DFT results

## BaIrGe2 in R-3m, #166
DFT-LDA results
calculated bandgap: 0.00 eV

## TaSnSe2 in P-6m2, #187, -2.25% [1-100] uniaxial strain, lateral dimensions fixed
rev-vdW-DF2 results
lowest zone-center optical phonon frequency (negative if imaginary): 26.82 1/cm

## WNbS2TeSe in Pm, #6
LAK results
remark: doubtful: it includes the strain energy of another functional's geometry
enthalpy of mixing ΔH_mix from the R3m end members WNbS2Se2 and WNbS2Te2: -5.487 meV per atom

## Pb3Zn3Te5Se in Cm, #8
SCAN0 results
calculated bandgap: 1.66 eV

## LaNdIn2O2 in Imma
GGA-PBEsol results
mean interatomic distance between neodymium and its 4 nearest neighbouring atoms: 2.297 angstrom

## Ca2Sc2O5 in C2/m, #12
LMBJ results
conduction-band effective mass: 1.12 m_e

## Ba2IrZnO6 in Fm-3m, #225, under biaxial strain of +2% in the (001) plane, other dimensions fixed
GGA-PBEsol results
remark: not the ground state
net spin moment: 0.28 Bohr magnetons per atom

## Ti2SnGeO8 in Cmmm, #65, lattice parameters set to Hf2SnGeO8 values
HSE06 hybrid DFT results
calculated minimum direct band gap: 2.775 eV

## ScZrZn6 in P-6m2, #187
MACE-MPA-0 (machine-learned potential) results
G_Hill: 31.25 GPa
VRH-averaged elastic modulus E: 83.08 GPa
elastic stiffness constant C11: 110.7 GPa
elastic stiffness constant C12: 73.96 GPa
elastic stiffness constant C13: 51.71 GPa
elastic stiffness constant C33: 157.0 GPa

## epsilon-diindium trisulfide, under biaxial strain of +1% in the (10-10) plane, other dimensions fixed
DD-r²SCANH results
calculated bandgap: 1.60 eV
measured: unstrained In2S3 (β, I41/amd): band gap = 2.0 eV (direct)

## B4PAsSb2 in R3m, -1% uniaxial strain along [11-20]
r2SCAN meta-GGA results
lowest zone-center optical phonon frequency (negative if imaginary): 82.43 1/cm

## MoCrN in P4/nmm, #129
HSE12s results
elastic stiffness constant C33: 626.3 GPa
elastic stiffness constant C44: 100.4 GPa
Poisson's ratio from the Hill-averaged bulk and shear moduli: 0.292
longitudinal sound velocity v_l (polycrystalline): 8.152 km s⁻¹
isotropic aggregate V_S: 4.417 km s⁻¹
Debye temperature from elastic constants: 676.1 K

## BaSrGe4As4 in P2/m, on the lattice of BaSrGe4P4
rVV10 results
lowest zone-center optical phonon frequency (negative if imaginary): 62.91 1/cm

## chalcopyrite silver aluminium diselenide in I-42d, #122, pressure: 1.5 GPa
HSE06 hybrid DFT results
calculated bandgap: 2.39 eV
measured: AgAlSe2 (I-42d) at ambient pressure: band gap = 2.55 eV

## CdMgSe2 in P4/mmm, #123, lattice parameters set to CdMgS2 values
HSE06 hybrid DFT results
lowest zone-center optical phonon frequency (negative if imaginary): 45.09 1/cm

## NiCu3 in Pm-3m, on the lattice of NiPt3
r2SCAN meta-GGA results
maximum site-projected spin moment: 0.000 Bohr magnetons

## Mg6ZrO8 in Fm-3m, #225
r2SCAN meta-GGA results
lattice constant a: 8.578 angstrom
ρ_calc: 3.842 g cm⁻³
mean nearest-neighbour (NN) spacing: 2.106 angstrom

## Ga5Al3TeSe7 in P3m1, #156
DFT-LDA results
hole effective mass (harmonic mean over directions): 0.261 m_e

## Ca2BiSb2 in Immm, #71, (100) biaxial strain, ε = +2.4%
HSE06 hybrid DFT results
lowest zone-center optical phonon frequency (negative if imaginary): 57.74 1/cm

## IBrCl2 in P-1, #2, pressure: 2 GPa
DD-r²SCANH results
calculated bandgap: 3.04 eV

## IrAsTe in Pmn2_1, #31
SevenNet-0 (machine-learned potential) results
G_Hill: 28.42 GPa
VRH-averaged elastic modulus E: 78.76 GPa
Poisson's ratio from the Hill-averaged bulk and shear moduli: 0.385
longitudinal sound velocity v_l (polycrystalline): 3.842 km s⁻¹
isotropic aggregate V_S: 1.659 km s⁻¹
Debye temperature from elastic constants: 201.8 K

## Sc2RuNi in P4/mmm, #123, pressure: 5 GPa
HSE06 hybrid DFT results
calculated bandgap: 0.00 eV

## CsYIn2I4Br2 in P1, #1
GGA-PBEsol results
cell volume per atom: 44.3 Å3/atom

## MoTiSiC3 in P3m1, #156
HISS results
N(E) within ~0.2 eV of E_F: 0.276 states/eV per atom

## CdAg in P4/nmm, #129
rev-vdW-DF2 results
cell volume per atom: 19.1 Å3/atom
measured: CdAg (Pm-3m): volume = 18.46 Å³/atom (diffraction)

## rutile germanium(IV) oxide in P4_2/mnm, #136, uniaxial [110] strain of -2%
PET-OMat-S (machine-learned potential) results
energy difference ΔE with respect to the unstrained lattice: 4.758 meV per atom
uniaxial tensile stress (negative in compression): -7.962 GPa

## Pt2LiB in P-3m1, #164
GGA-PBEsol results
remark: without LO-TO splitting
ω_max(Γ): 473 1/cm

## Pb3CdSe4 in C2/m, -1.5% biaxial strain in the (010) plane
HSE12 results
remark: doubtful: the k-points may have missed a band edge, or a crossing of bands
calculated bandgap: 1.40 eV

## SrCaNCl in P-3m1, #164
SG4 results
lowest zone-center optical phonon frequency (negative if imaginary): 51.54 1/cm
mean high-frequency relative permittivity: 4.787
directionally averaged long-wavelength refractive index: 2.188
double refraction (n_e − n_o): -0.102

## TiRu2Ni in P4/mmm, #123
MACE-MPA-0 (machine-learned potential) results
lowest zone-center optical phonon frequency (negative if imaginary): 97.75 1/cm

## Sn3Ge2S10 in P-3m1, #164, (0001) biaxial strain, ε = -0.8%
rVV10 results
calculated bandgap: 0.46 eV

## Rb2PdCl4 in P4/mmm
GGA-PBEsol results
calculated minimum direct band gap: 1.615 eV